* Ti₂AlN [R3̄m]: HSEsol (remark: doubtful: it includes the strain energy of another functional's geometry) energy relative to the P63/mmc structure 74.21 meV/atom
* Al₂SnSi₃O₁₁ [P1]: SCAN+rVV10 volume 13 Å³ per atom
* Sc2Se3 [P21/m]: LC-ωPBE calculated band gap 6.2 eV [lab value: Sc2Se3 (Fddd): band gap 2.13 eV]
* ordered Ga₀.₂In₀.₈As₀.₆P₀.₄ [R3m]: HSE06 calculated smallest direct gap 0.543 eV
* ZnTa₂O₆ (zinc tantalate) [P4₂/mnm], uniaxially strained by +1.5% along [001]: r2SCAN volume 12 Å³ per atom [lab value: unstrained ZnTa2O6 (Pbcn): volume 11.32 Å³/atom (diffraction)]
* ordered Ga₁.₅Al₁.₅NSb₂ [P3m1]: r2SCAN calculated band gap 0.0 eV
* ordered InP₀.₇₅As₀.₂₅ [P3m1], uniaxially strained by +0.8% along [0001]: r2SCAN lowest optical phonon at the zone centre (negative if imaginary) 40.81 cm⁻¹
* CsYSSe [R3m]: DD-RSH-CAM calculated smallest direct gap 3.916 eV